Calculated properties

According to HSE06+D3(BJ), Cu2Bi2O2SSe [P4mm] has an electron effective mass of 0.32 m0.
At the r2SCAN level, an isolated sheet of GaIn₇S₃Se₅ shows a calculated largest gap near E_F of 1.987 eV and a calculated energy gap between occupied and unoccupied states of 1.987 eV.
At the PBEsol+D3(BJ) level, monoclinic CCl₄Lu₄Si [P2/m, no. 10] shows a calculated energy band gap of 0.00 eV.
According to PBEsol, trigonal As₂CsKZn₂ [P3̄m1, no. 164] has a C13 of 9.13 GPa, a C33 of 47.16 GPa, a C44 of 15.02 GPa, a Poisson's ratio (Hill) of 0.220, a polycrystalline longitudinal elastic wave velocity v_l of 3.817 km s⁻¹ and a v_t (polycrystal) of 2.288 km s⁻¹.
According to HSE06, cubic Ag₂AlTi [Fm3̄m, no. 225] has an atomic volume of 16.5 Å3/atom.
At the PET-OMat-S (machine-learned potential) level, InAl4AsP4 [Imm2] shows a G_H of 41.59 GPa, a Hill Young's modulus E_H of 105.0 GPa, a max. Γ phonon freq. (computed cell) of 427.7 1/cm, a Poisson's ratio (Hill) of 0.263, an empirical-model Hv of 6.279 GPa and a polycrystalline longitudinal elastic wave velocity v_l of 6.423 km s⁻¹.
At the r2SCAN level, cubic PtS₂ [Fd3̄m, no. 227] shows a formation energy from the elements of -0.47 eV/atom. Experimentally, PtS2 (P-3m1) has a formation enthalpy of -110 kJ/mol (at 298 K).
According to r2SCAN, Ba4Mg5Y [P4/mmm] has an atomic volume of 38.4 Å3/atom.
At the r2SCAN level, Ni at the Pt position (NiPt) in cubic CuPtTaZn [F4̄3m, no. 216] (1 in 8) shows a DOS near E_F (about ±0.4 eV) of 0.374 states/eV per atom.
At the r2SCAN level, orthorhombic Bi₂NiO₆ [Pnnm, no. 58] shows a DOS near E_F (about ±0.4 eV) of 0.264 states/eV per atom.
According to PBEsol, Ru at the Fe position (RuFe) in tetragonal FePt₂Ti [P4/mmm, no. 123] (1 in 8) has a DOS near E_F (about ±0.4 eV) of 0.574 states/eV per atom, a DOS spin polarization near E_F of -61.23 %, a net spin magnetisation per cell of 14.82 Bohr magnetons and a max. atomic spin moment m_s of 2.423 Bohr magnetons.
At the HSE06 level, a neutral Nb vacancy in Ta3Nb2W5 [P2/m] (40-atom cell, from the pure elements) (remark: doubtful: it includes the strain energy of another functional's geometry) shows a defect formation energy of 3.98 eV.
At the r2SCAN level, S substituting for O in 2H-CuAlO2 [P63/mmc] (1 in 16) shows an a-axis length of 2.882 angstrom, a unit-cell parameter c of 11.52 angstrom, a mean distance between the dopant and its 4 nearest neighbours of 2.159 angstrom and a per-atom volume change ΔV/V_0 of 4.636 %.
According to PBEsol, a neutral Sn self-interstitial (Snᵢ) in tetragonal Pt₉SbSn₂ [P4/mmm, no. 123] (24-atom cell, from the pure elements) has a defect formation energy of 8.31 eV.
According to SevenNet-0 (machine-learned potential), tetragonal GaIn₄P₅ [I4̄m2, no. 119] has an atomic volume of 25.2 Å3/atom.
According to r2SCAN, a neutral missing Y atom (VY) in cubic CaSe₈Y₆ [Fm3̄m, no. 225] (60-atom cell, from the pure elements) (remark: doubtful) has a defect formation energy of 1.09 eV.